First-principles data

| crystal | symmetry | system | method | remark | WF [eV] | measured |
|---|---|---|---|---|---|---|
| tetragonal YB2C2 | I4/mcm | (101) surface, film thickness 8.5 Å | GGA-PBEsol | - | 3.4 | - |
| tetragonal LaPb | I41/amd | (001) surface, film thickness 5.5 Å | r2SCAN+SOC | - | 2.7 | - |
| NbPtAu | Cmcm | (001) surface, 9.2 Å film | MS1 | - | 4.8 | - |
| hexagonal Hf3PtCu2Zn3 | P-62m | (10-10) surface, film thickness 5.9 Å | HSE | - | 3.6 | - |
| tetragonal FeIn2S4 | I-42m | (101) surface, film thickness 4.9 Å | GGA-PBEsol | - | 5.1 | - |
| Ba2IrPdIn4 | Amm2 | (010) surface, 11.3 Å film | LDA | - | 3.2 | - |
| orthorhombic Cs2PdAuO4 | Amm2 | (010) surface, film thickness 7.8 Å | HSE | - | 4.4 | - |
| hexagonal Ti4AlC2S | P-6m2 | (11-20) surface, film thickness 4.7 Å | HSE | - | 3.9 | - |
| Co2PdNi2 | R-3m | (10-11) surface, 8.8 Å film | TM | - | 4.7 | - |
| rhombohedral Rh3Co4 | R-3m | (11-20) surface, film thickness 3.9 Å | r²SCAN | - | 4.4 | - |
| trigonal MoPd2Au2 | P-3m1 | (10-10) surface, film thickness 4.8 Å | r2SCAN+SOC | - | 4.9 | - |
| monoclinic TaNb6Mo2 | C2/m | (100) surface, film thickness 14.6 Å | r2SCAN+SOC | - | 3.8 | - |
| Zn4Ga5Al2 | C2/m | (100) surface, 10.4 Å film | GGA-PBEsol | - | 4.1 | - |
| tetragonal Ti5WMn4 | P4/mmm | (110) surface, film thickness 4.2 Å | r²SCAN | doubtful | 4.1 | - |
| rhombohedral Mg4Ag3Ge | R-3m | (11-20) surface, film thickness 9.3 Å | r²SCAN | - | 4.0 | - |
| hexagonal MgTi4InN2 | P-6m2 | (11-20) surface, film thickness 7.6 Å | LDA | - | 3.2 | - |
| Bi2Te3 | - | Br_Te (site 2 of 3) in a sheet, 1 of 18 replaced | HLE16 | doubtful | 5.0 | - |
| Hf3ZrBi2As2 | P3m1 | (11-20) surface, 7.8 Å film | GGA-PBEsol | - | 4.1 | - |
| monoclinic Co2PdNi3 | C2/m | (100) surface, film thickness 8.2 Å | r2SCAN+rVV10 | - | 4.9 | - |
| Ti5In | P-62m | (10-10) surface, 13.1 Å film | HSE | - | 3.0 | - |
| tetragonal La4SnSe3 | I4/mmm | (100) surface, film thickness 15.4 Å | HSE | - | 2.7 | - |
| monoclinic LaRuSi2 | P21/m | (010) surface, film thickness 8.2 Å | HISS+SOC | - | 3.7 | - |
| orthorhombic Fe5Al6 | Immm | (001) surface, film thickness 17.7 Å | GGA-PBEsol | - | 4.6 | - |
| HfZrCSi | - | (110) film, about 12 Å thick (on the ordered crystal's own axes) | GGA-PBEsol | - | 4.6 | - |
| L12 TiPt3 | - | (311) surface, film thickness 4.7 Å | GGA-PBEsol | - | 5.0 | TiPt3 (Pm-3m): work function = 5.02 eV (single crystal, (111) face, ultraviolet photoelectron spectroscopy) |
| tetragonal Zr5AgIn4 | P4/mmm | (110) surface, film thickness 8.8 Å | r²SCAN | - | 3.9 | - |
| tetragonal Ba2NiO4 | I4/mmm | (001) surface, film thickness 12.9 Å | r²SCAN | - | 3.1 | - |
| TiIrCuAl | F-43m | (110) surface, 4.3 Å film | vdW-DF-cx | - | 4.0 | - |
| orthorhombic ZrPdIn2 | Cmcm | (001) surface, film thickness 13.9 Å | r²SCAN | - | 4.2 | - |
| Co2N | P-31m | (11-20) surface, 9.3 Å film | GGA-PBEsol | - | 4.5 | - |
| orthorhombic MgY2 | Cmcm | (001) surface, film thickness 13.5 Å | HSE | - | 3.4 | - |
| rhombohedral Pb2TaRuO6 | R-3 | (11-20) surface, film thickness 8.5 Å | GGA-PBEsol | - | 4.8 | - |